First-principles data

With PBEsol, we obtain for SrGeF6 (R-3m) a conduction-band effective mass of 0.58 mₑ.
With r2SCAN, we obtain for O8 U3 (P-31m) (+5.4% shear, axes [1-100] and [11-20]) a calculated band-gap energy of 0.18 eV. In experiments on O8 U3 (Amm2), the band gap is 1.89 eV (film, UV-vis spectroscopy).
With PET-OMat-S (machine-learned potential), we obtain for Cr1 Pd1 (P4/mmm) an E<sub>form</sub> of 0.16 eV/atom.
Calculations on Ag1 Au2 Cu2 Ga2 (C2/m) with PET-OMAD-S (machine-learned potential) yield a shear modulus (VRH average) of 18.75 GPa, an E<sub>Hill</sub> of 53.41 GPa, a Hill-averaged Poisson ratio of 0.425, a polycrystalline longitudinal sound velocity of 3.411 km/s, a transverse wave speed c<sub>T</sub> in a polycrystalline solid of 1.235 km/s and a Debye temperature from elastic constants of 170.0 K.
With r2SCAN, we obtain for RbMgAuTe2 (I-4m2) an E<sub>form</sub> of -0.87 eV/atom.
Calculations on C<sub>4</sub>H<sub>10</sub> (P2<sub>1</sub>/c) (at p = 4 GPa) with HSE06+D3 yield a mean atomic volume of 6.1 A^3/atom.
Calculations on CdSe (Fm-3m) with HSE06 (remark: doubtful) yield a calculated band-gap energy of 0.38 eV. Experiment gives CdSe (phase not stated) a band gap of 1.74 eV (bulk material).
With PBEsol, we obtain for KAsF4 (Pmn21) a density ρ of 3.618 g/cc, a mean NN distance of 2.119 Å, a cell length a of 3.674 Å, a cell length b of 6.126 Å, a unit cell dimension c of 7.750 Å and a ⟨d⟩ from the K site to its 9 NNs of 2.749 Å.
With r²SCAN+SOC, we obtain for Au4 Ge1 Sb2 Sn1 (P2/m) a density of states within about 0.4 eV of the Fermi energy of 0.406 states/eV per atom.
With r2SCAN, we obtain for Al6 As1 N5 (R3) (-1% biaxial strain parallel to (0001)) a mean atomic volume of 11.8 A^3/atom.
With r²SCAN+D3(BJ), we obtain for triclinic C8H24Cl2AuN4O8 (P-1) an E<sub>form</sub> of -0.19 eV/atom.
With HSE12, we obtain for O3 Pd1 Te1 (P2<sub>1</sub>/m) a calculated E<sub>g</sub> (direct) of 2.972 eV and a median optical excitation energy of 7.756 eV.
Calculations on CdMnSe2 (Cm) (-1.6% biaxial strain in the (001) plane) with r2SCAN yield a conduction-band effective mass of 0.18 mₑ.
Calculations on Al2 O6 Sn1 Zn1 (R3) (23% unlike-species pairs, R3 ordering) with PBEsol yield a mean atomic volume of 9.9 A^3/atom.
With LDA, we obtain for Ga5 Ru1 U1 (P4/mmm) (+3.6% shear, axes [110] and [001]) (remark: not the ground state) a magnetization M of 0.17 μB/atom.
Calculations on Cs3 H6 Rh1 (Fm-3m) with optB88-vdW (remark: doubtful: it includes the strain energy of another functional's geometry) yield an E<sub>form</sub> of -0.51 eV/atom.
Calculations on Mg3 N4 Si1 Sr1 (Cm) with PBEsol yield a Debye temperature from elastic constants of 639.4 K.
With HSE06+D3, we obtain for C2N4O4S3 (C2/c) (at 3 GPa) a mean atomic volume of 13.3 A^3/atom. In the lab, C2N4O4S3 (C2/c) at ambient pressure shows a volume of 15.61 Å³/atom (293 K, diffraction).
Calculations on Co1 Ni1 Ru4 Ta2 (P4/mmm) with LDA+SOC yield a density of states within about 0.2 eV of the Fermi energy of 1.042 states/eV per atom.
With PET-MAD-S 1.6 (machine-learned potential), we obtain for Pd1 Pt7 (Fm-3m) a shear modulus (VRH average) of 31.87 GPa, an E<sub>Hill</sub> of 90.98 GPa, an elastic stiffness constant C<sub>11</sub> of 237.8 GPa, an elastic stiffness constant C<sub>12</sub> of 193.9 GPa, an elastic stiffness constant C<sub>44</sub> of 40.91 GPa and a Hill-averaged Poisson ratio of 0.427.
With TASK, we obtain for Cs1 I4 Mg1 Rb1 (Cmmm) a conduction-band effective mass of 0.73 mₑ.
Calculations on Ag1 C2 N3 (Pnma) (-1.2% biaxial strain parallel to (100)) with HSE12s yield a calculated band-gap energy of 4.90 eV.
With PET-OMat-S (machine-learned potential), we obtain for Mn8 Zn1 (I4/mmm) a mean atomic volume of 11.5 A^3/atom.
With TM, we obtain for hexagonal Y<sub>2</sub>O<sub>3</sub> (P-3m1) (uniaxial strain ∥ [1-100]: -1.2%) a conduction-band effective mass of 0.80 mₑ.
Calculations on C24H10F24N10Co2 (P-1) with rVV10 yield an E<sub>form</sub> of -0.77 eV/atom.
With LDA, we obtain for rhombohedral KNbO<sub>3</sub> (R3m) a calculated band-gap energy of 2.48 eV.
Calculations on F2 O9 Pb2 Ti4 (C2/m) (-1% biaxial strain parallel to (010)) with PBEsol yield a conduction-band effective mass of 1.68 mₑ.
With rSCAN, we obtain for Ba2 Bi1 O8 Sb3 (Cm) (remark: doubtful: it includes the strain energy of another functional's geometry) an E<sub>form</sub> of -2.01 eV/atom.
Calculations on C3 Ti1 W2 Zr1 (Cm) with PET-OMat-S (machine-learned potential) yield a shear modulus (VRH average) of 146.4 GPa, an E<sub>Hill</sub> of 363.0 GPa, a Hill-averaged Poisson ratio of 0.240, a polycrystalline longitudinal sound velocity of 6.376 km/s, a transverse wave speed c<sub>T</sub> in a polycrystalline solid of 3.731 km/s and a Debye temperature from elastic constants of 534.5 K.
With r2SCAN, we obtain for Zr10Cu4InGa (Cmmm) (at 15 GPa) a distance from Ga to its farthest first-shell neighbor of 2.987 Å and a volume change of -10.60 %.
Calculations on Cd7 Hg1 Se1 Te7 (R3m) with Stillinger-Weber (force field) yield a bulk modulus of 44 GPa.
With PBEsol, we obtain for Al2 Co1 Lu1 (Cmcm) a bulk modulus of 105 GPa.